Calculated properties

compound, space group, system, functional, volume [A^3/atom], measured
AlAgSe2, "P4_2/m, tetragonal", -, AM05, 29.5, AlAgSe2 (I-42d): volume 23.83 Å³/atom (diffraction)
Zn2CuRu, "P4/mmm, tetragonal", -, PBEsol, 12.8, -
Zr9Pd11, I4/m, at 4 GPa, SevenNet-0 (machine-learned potential), 18.2, -
GaBiS, R-3m, -, r2SCAN+rVV10, 24.1, -